Within r2SCAN+D4, C4H10N2S4 (space group P21/c) is found to have a computed smallest direct gap of 0.895 eV. Bi2CuNaO2S2 (space group P-4m2) was studied in N12-SX, where its computed smallest direct gap equals 1.911 eV and its median energy of the optical transitions equals 5.766 eV. Within AM05, AuPd4Ba2P3 (space group P-4m2) is found to have an energy of formation of -0.68 eV/atom. TaAlN2O (space group P4mm) (at a pressure of 10 GPa) was studied in HSE06 hybrid DFT, where its lattice constant a equals 3.790 Å, its lattice constant c equals 4.423 Å, its density equals 6.585 g/cm³, its mean distance to the nearest neighbour equals 1.870 Å and its mean distance from the Al site to its 4 nearest neighbours equals 1.937 Å. Within HSE06 hybrid DFT, Al5Ag2Ta (space group I4/mmm) is found to have an energy of formation of -0.16 eV/atom. Within HSE06 hybrid DFT, beta-SnSe (-3% biaxial strain parallel to (001)) is found to have a computed smallest direct gap of 0.664 eV and a hole mass (harmonic mean over directions) of 0.091 m_e. In experiments on unstrained SnSe (orthorhombic, Pnma), the smallest direct gap is 1.2 eV (300 K) and the hole mass is 0.15 m_e (density-of-states). Fe2Ta2LaSr3O12 (space group P1) (spin-unpolarized) was studied in DFT (PBEsol), where its density of states within about 0.4 eV of the Fermi level equals 0.482 states/eV per atom and its energy relative to the ferromagnetic start equals 247.5 meV per Fe atom. Within r2SCAN meta-GGA, BeCd5S5Se (space group Cm) is found to have a volume of 23.9 Å³/atom. Within MACE-MPA-0 (machine-learned potential), TiWRu3Co3 (space group P-4m2) (-1% biaxial strain in the (100) plane) is found to have an energy relative to the unstrained cell of 2.675 meV/atom and a mean in-plane stress, positive in tension of -3.360 GPa. Within DFT (PBEsol), Pt3TeSe3S2 (space group Cm) (-4.5% biaxial strain parallel to (010)) is found to have a lattice constant a of 11.43 Å, a lattice constant b of 3.827 Å, a lattice constant c of 7.891 Å, a density of 9.809 g/cm³, a mean distance to the nearest neighbour of 2.432 Å and a shortest distance from Pt to its first shell of neighbours of 2.363 Å. SnNd2LaO (space group P4/mmm) was studied in r2SCAN meta-GGA (remark: doubtful: the cells may be in different spin or electronic states, so their differences needn't come from the stated change), where its net moment equals 1.64 μB/atom. Within r2SCAN+rVV10, orthorhombic PbCsBr3 (space group Pnma) (-1% biaxial strain parallel to (010)) is found to have a computed smallest direct gap of 3.316 eV. Ag2Pd5Zr (space group I4/mmm) was studied in LAK, where its density of states within about 0.2 eV of the Fermi level equals 0.375 states/eV per atom. Within r2SCAN meta-GGA, ZnHgMg2S4 (space group R3m) (ordered, space group R3m, 40% unlike pairs) is found to have an energy relative to the R3m order with 20% unlike pairs of 1.314 meV/atom. HgZnCd4Se5Te (space group Cm) (uniaxial [001] strain of +1.5%) was studied in HSE06 hybrid DFT, where its computed band gap equals 0.92 eV. Within DFT (PBEsol), Al2Ru2TaGe (space group I4/mmm) is found to have a density of states within about 0.4 eV of the Fermi level of 0.442 states/eV per atom, a shear modulus (Hill average) of 100.5 GPa, a Young's modulus (Hill average) of 259.0 GPa, an elastic constant C11 of 323.5 GPa, an elastic constant C12 of 154.4 GPa and an elastic constant C13 of 144.1 GPa. β-CuCNS (space group R3m) was studied in AM05, where its volume equals 16.8 Å³/atom. When CuCNS (Pbca) is measured, the volume is 16.53 Å³/atom (diffraction). BaAl2TiO6 (space group R32) was studied in rigid-ion Morse (force field) (remark: without LO-TO splitting), where its top optical phonon equals 847 cm-1. Within mBEEF, Sc2Ca3O6 (space group I4/mmm) (same cell size and shape as Ca3Al2O6) is found to have a hole mass (harmonic mean over directions) of 1.136 m_e. Within DFT (PBEsol), K2TeBr4I2 (space group C2/m) is found to have an energy of formation of -1.10 eV/atom. Within HSE06 hybrid DFT, MgCu2SiSe4 (space group Pmn21) is found to have a computed smallest direct gap of 2.154 eV. Zn2Mg2HgSeTe4 (space group Cm) (-1% biaxial strain parallel to (010)) was studied in DFT (PBEsol), where its mean electron mass equals 0.07 m_e. Pd7AuAl8 (space group Cm) was studied in PET-OMat-S (machine-learned potential), where its volume equals 15.9 Å³/atom. Within mBJ, ZnCd4Se5 (space group I-4) is found to have a mean electron mass of 0.17 m_e. MnPt2Sb (space group I4/mmm) was studied in DFT (PBEsol), where its bulk modulus equals 169 GPa. Within PET-OMat-S (machine-learned potential), Ta3Co3Cu4 (space group P3m1) is found to have a shear modulus (Hill average) of 26.45 GPa, a Young's modulus (Hill average) of 75.09 GPa, an elastic constant C11 of 185.2 GPa, an elastic constant C12 of 168.5 GPa, an elastic constant C13 of 107.4 GPa and an elastic constant C33 of 261.2 GPa. AlWSe4 (space group Pmmm) was studied in r2SCAN meta-GGA, where its volume equals 22.1 Å³/atom. Al4SbAs3 (space group Amm2) was studied in DFT (PBEsol), where its computed band gap equals 0.68 eV. rhombohedral Sb was studied in r2SCAN+D3(BJ), where its volume equals 30.6 Å³/atom. When it is measured, the volume is 29.96 Å³/atom (4 K, diffraction). Al4PtIr3 (space group R-3m) was studied in r2SCAN meta-GGA, where its computed band gap equals 0.00 eV. Fe5RhPt2 (space group I4/mmm) was studied in r2SCAN meta-GGA, where its net moment equals 2.03 μB/atom. MnTiF6 (space group P-1) (-2% biaxial strain in the (010) plane) was studied in DFT (PBEsol) (remark: doubtful), where its hole mass (harmonic mean over directions) equals 1.665 m_e.